{"compound": "rhombohedral Sn₃Ni₂Cu₄Sb₃", "space_group": "R32, No. 155", "method": "PET-OMat-S (machine-learned potential)", "isotropic aggregate VS [km/s]": 2.009, "θD from the mean sound velocity [K]": 253.2}
{"compound": "tetragonal WTi₂", "space_group": "I4/mmm, No. 139", "method": "r²SCAN", "lattice parameter a [angstrom]": 3.223, "length of lattice vector c [angstrom]": 9.571, "ρ [g/cm3]": 9.340, "average distance from each atom to its closest neighbor [angstrom]": 2.707, "d_min(Ti–first shell) [angstrom]": 2.707, "d_max from Ti to its first coordination shell [angstrom]": 3.325}
{"compound": "CdP4", "space_group": "P21/c", "method": "GGA-PBEsol", "volume [Å3/atom]": 20, "experimental value": "volume 20.67 Å³/atom (diffraction)"}
{"compound": "tetragonal In₄MgAgLa", "space_group": "P4/mmm, No. 123", "method": "GGA-PBEsol", "minimum optical phonon frequency ω_min at the Γ point (imaginary modes negative) [cm^-1]": 58.02}